RuPdNiSi₆(100) (space group I4mm), thickness t = 3.9 Å
functional: PBE
DOS within ~0.2 eV of E_F: 0.540 states/eV per atom

BiSb₃Te₆ (space group Cm)
functional: rev-vdW-DF2
remark: doubtful
DOS within ~0.2 eV of E_F: 0.057 states/eV per atom

NiCu₄(100) (space group C2/m), thickness t = 7.1 Å
functional: PW91
DOS within ~0.2 eV of E_F: 0.514 states/eV per atom

NbSSe (space group R3m), two-dimensional structure, number of layers: 1
functional: WC
DOS within ~0.2 eV of E_F: 0.903 states/eV per atom

L12 PtNi₃ (space group Pm3̄m)
functional: PBE
DOS within ~0.2 eV of E_F: 1.576 states/eV per atom
spin polarisation in the vicinity of the Fermi level: -70.34 %
max. atomic spin moment m_s: 0.726 μ_B

HfMoCN (space group P3m1), (11-20) surface, 6.0 Å film
functional: r2SCAN
DOS within ~0.2 eV of E_F: 0.561 states/eV per atom

L10 NiZn
functional: PBE
DOS within ~0.2 eV of E_F: 0.310 states/eV per atom
avg. Fermi velocity v_F: 7.273 10⁵ m/s

AuInSn (space group R3̄m)
functional: PBE+D3
DOS within ~0.2 eV of E_F: 0.363 states/eV per atom

NbSi₂, thin (0001)-oriented layer, t ≈ 9 Å, outermost Nb atoms replaced with V
functional: r2SCAN
DOS within ~0.2 eV of E_F: 0.639 states/eV per atom

bcc Fe (space group Im3̄m)
functional: AM05
DOS within ~0.2 eV of E_F: 0.933 states/eV per atom
avg. Fermi velocity v_F: 4.088 10⁵ m/s
spin polarisation in the vicinity of the Fermi level: 47.02 %
max. atomic spin moment m_s: 2.163 μ_B
expt.: ordered moment 2.2 μB (for Fe, by neutron scattering)

TiCu(112̄0) (space group P6̄m2), thickness t = 5.4 Å
functional: PBE
DOS within ~0.2 eV of E_F: 1.350 states/eV per atom

NbAs2 (space group C2/m), (100) surface, 8.1 Å film
functional: PBE
DOS within ~0.2 eV of E_F: 0.470 states/eV per atom

hexagonal FeGe
functional: PBE
DOS within ~0.2 eV of E_F: 0.787 states/eV per atom
spin polarisation in the vicinity of the Fermi level: -49.56 %
max. atomic spin moment m_s: 1.410 μ_B
expt.: ordered moment 1.5 μB (B35-type hexagonal kagome (CoSn type), single crystal, for Fe, neutron scattering)

NiCuAl(010) (space group Cm), thickness t = 6.8 Å
functional: r2SCAN
DOS within ~0.2 eV of E_F: 0.644 states/eV per atom

Pd₂BiSb(112̄0) (space group P6̄m2), thickness t = 8.4 Å
functional: r2SCAN+rVV10
DOS within ~0.2 eV of E_F: 0.451 states/eV per atom

HfMoN₂ (space group P6̄m2)
functional: PBEsol
DOS within ~0.2 eV of E_F: 0.289 states/eV per atom
avg. Fermi velocity v_F: 2.418 10⁵ m/s
Hill shear modulus: 196.4 GPa
Young's modulus E in the Hill approximation: 487.7 GPa
stiffness matrix element C11: 551.7 GPa
stiffness matrix element C12: 184.3 GPa